DFT results

When Mo substituting for Co in CoNiSi (Pnma) (25% Mo) is calculated with HSE06, the density of states within about 0.4 eV of the Fermi level is 0.254 states/eV per atom, the spin polarisation near the Fermi level is -13.41 %, the net spin moment of the cell is 5.146 μB and the largest spin moment on one atom is 1.751 μB. When hexagonal Co4Fe3Ni (P-6m2, #187) is calculated with WC, the density of states within about 0.4 eV of the Fermi level is 1.317 states/eV per atom, the spin polarisation near the Fermi level is -35.49 % and the largest spin moment on one atom is 2.383 μB. When an indium substitutional on zinc (In_Zn) (site 2 of 2) in hexagonal La4Zn3Si5 (P-6m2, #187) (1 of 9 replaced) is calculated with r2SCAN, the density of states within about 0.4 eV of the Fermi level is 0.404 states/eV per atom. We ran r2SCAN+SOC on a bismuth substitutional on zirconium (Bi_Zr) (next to 1 N and 3 O) in monoclinic Zr8N2O3 (C2/m, #12) (1 of 16 replaced) and found that its density of states within about 0.4 eV of the Fermi level is 0.429 states/eV per atom. When trigonal ordered HfS0.75Se0.75Te0.5 (P3m1, #156) is calculated with LDA, the density of states within about 0.4 eV of the Fermi level is 0.232 states/eV per atom. When a gallium substitutional on platinum (Ga_Pt) (next to 8 Al and 2 Cu) in tetragonal RuPt2CuAl8 (P422, #89) (1 of 8 replaced) is calculated with r2SCAN+rVV10 (remark: doubtful: the cells may differ in a second way, such as a distortion that only some of them made, so their differences needn't come from the stated change), the density of states within about 0.4 eV of the Fermi level is 0.400 states/eV per atom. We ran r2SCAN on the neutral tantalum self-interstitial (Ta_i) in hexagonal Ta2Nb2MoP5 (P-6m2, #187) (simulation box of 30 atoms) and found that its density of states within about 0.4 eV of the Fermi level is 0.356 states/eV per atom. We ran r2SCAN on a nickel substitutional on copper (Ni_Cu) in tetragonal PuCu2Si2 (I4/mmm, #139) (1 of 10 replaced) (remark: not the ground state) and found that its density of states within about 0.4 eV of the Fermi level is 0.648 states/eV per atom, its spin polarisation near the Fermi level is 54.99 %, its net spin moment of the cell is 25.03 μB and its largest spin moment on one atom is 4.795 μB. When a lead substitutional on indium (Pb_In) in hexagonal Hf6FeIn2 (P-62m, #189) (1 of 6 replaced) is calculated with r2SCAN-L, the density of states within about 0.4 eV of the Fermi level is 0.992 states/eV per atom. We ran PBEsol on a neutral Co-on-Ni antisite in NiCo2O4 (I41/amd) (28-atom cell) and found that its density of states within about 0.4 eV of the Fermi level is 0.606 states/eV per atom, its spin polarisation near the Fermi level is -53.88 %, its net spin moment of the cell is 9 μB and its largest spin moment on one atom is 2.198 μB. We ran r2SCAN+D3(BJ) on 2H-niobium(IV) selenide (P6_3/mmc, #194) and found that its density of states within about 0.4 eV of the Fermi level is 0.705 states/eV per atom. When the neutral carbon self-interstitial (C_i) in rhombohedral Sc8C3O (R-3m, #166) (simulation box of 48 atoms) is calculated with r2SCAN, the density of states within about 0.4 eV of the Fermi level is 0.535 states/eV per atom. We ran PBEsol on cubic Co2FeSi (Pm-3m, #221) and found that its density of states within about 0.4 eV of the Fermi level is 0.833 states/eV per atom, its spin polarisation near the Fermi level is -53.67 % and its largest spin moment on one atom is 2.715 μB. Experimentally, Co2FeSi (L2_1 full Heusler, Fm-3m) has an ordered moment of 2.6 μB (for Fe, 300 K, XMCD at L2). We ran HSE06 on a neutral missing yttrium atom (V_Y) in tetragonal YAu2GaAl (P4/nmm, #129) (simulation box of 30 atoms) and found that its density of states within about 0.4 eV of the Fermi level is 0.362 states/eV per atom. When NiAs-type titanium(II) selenide is calculated with vdW-DF3-opt1, the density of states within about 0.4 eV of the Fermi level is 0.649 states/eV per atom. We ran MS0 on Ag9In2Ga (P4/mmm) and found that its density of states within about 0.4 eV of the Fermi level is 0.311 states/eV per atom. When neutral interstitial oxygen (O_i) in tetragonal SrMnP (P4/nmm, #129) (simulation box of 24 atoms) is calculated with PBEsol, the density of states within about 0.4 eV of the Fermi level is 0.643 states/eV per atom, the spin polarisation near the Fermi level is -22.96 %, the net spin moment of the cell is 12.48 μB and the largest spin moment on one atom is 1.621 μB. We ran HSE06 on a neutral missing tellurium atom (V_Te) (4-fold site) in monoclinic Sc4SbTe4 (C2/m, #12) (simulation box of 27 atoms) and found that its density of states within about 0.4 eV of the Fermi level is 0.378 states/eV per atom. We ran r2SCAN+rVV10 on a neutral missing tantalum atom (V_Ta) (site 1 of 2) in triclinic ordered TaW0.5Mo0.5Se4 (P1, #1) (simulation box of 24 atoms) and found that its density of states within about 0.4 eV of the Fermi level is 0.366 states/eV per atom. We ran PBEsol on monoclinic Pt2PdNi3 (C2, #5) and found that its density of states within about 0.4 eV of the Fermi level is 1.469 states/eV per atom, its spin polarisation near the Fermi level is -46.40 % and its largest spin moment on one atom is 0.822 μB. When rhombohedral Mg2CoZn3 (R-3m, #166) is calculated with PBEsol, the density of states within about 0.4 eV of the Fermi level is 0.461 states/eV per atom. We ran r2SCAN on a neutral missing tin atom (V_Sn) in tetragonal La2Y2Sn2O (I4/mmm, #139) (simulation box of 35 atoms) and found that its density of states within about 0.4 eV of the Fermi level is 0.825 states/eV per atom. When trigonal ordered Ba0.5Sr0.5PdZn (P-3m1, #164) is calculated with r2SCAN, the density of states within about 0.4 eV of the Fermi level is 0.403 states/eV per atom. When a tantalum substitutional on yttrium (Ta_Y) (14-fold site) in hexagonal Y6PtIn2 (P-62m, #189) (1 of 18 replaced) is calculated with r2SCAN+SOC, the density of states within about 0.4 eV of the Fermi level is 1.123 states/eV per atom. We ran LDA on an antimony substitutional on silicon (Sb_Si) (site 3 of 5) in monoclinic Si5C (P2/m, #10) (1 of 20 replaced) and found that its density of states within about 0.4 eV of the Fermi level is 0.124 states/eV per atom. We ran TASK on a magnesium substitutional on calcium (Mg_Ca) in rhombohedral CaCu3S3 (R-3, #148) (1 of 4 replaced) and found that its density of states within about 0.4 eV of the Fermi level is 0.637 states/eV per atom. We ran r2SCAN+SOC on a neutral N vacancy (site 1 of 3) in Nb5WC3N3 (P3m1) (48-atom cell) and found that its density of states within about 0.4 eV of the Fermi level is 0.350 states/eV per atom. We ran optB88-vdW on an arsenic substitutional on silicon (As_Si) (3-fold site) in monoclinic Hf3Ni2Si4 (C2/m, #12) (1 of 12 replaced) and found that its density of states within about 0.4 eV of the Fermi level is 0.390 states/eV per atom. We ran LDA on trigonal TiMoSe2Te2 (P3m1, #156) and found that its density of states within about 0.4 eV of the Fermi level is 0.416 states/eV per atom. We ran r2SCAN+SOC on a hafnium substitutional on yttrium (Hf_Y) in cubic Mg4LaY (F-43m, #216) (1 of 8 replaced) and found that its density of states within about 0.4 eV of the Fermi level is 0.940 states/eV per atom. When a neutral Nb-on-Ta antisite (site 2 of 2) in Ta2NbV2N5 (P3m1) (40-atom cell) is calculated with PBEsol, the density of states within about 0.4 eV of the Fermi level is 0.167 states/eV per atom. When a neutral missing titanium atom (Va_Ti) (site 1 of 2) in triclinic ZrTi2VS8 (P-1, #2) (simulation box of 36 atoms) is calculated with HSE06, the density of states within about 0.4 eV of the Fermi level is 0.211 states/eV per atom, the spin polarisation near the Fermi level is -53.71 %, the net spin moment of the cell is 0.829 μB and the largest spin moment on one atom is 0.928 μB.